- hexagonal MnPdAs [P-62m]: r²SCAN shear modulus G 18 GPa, Young's modulus (Y) 51 GPa
- L12 scandium trialuminide: PBE shear modulus G 70 GPa, Young's modulus (Y) 165 GPa [observed: shear modulus = 68.4 GPa (polycrystal, ultrasonic pulse echo), Young's modulus = 164.2 GPa (polycrystal, ultrasonic pulse echo)]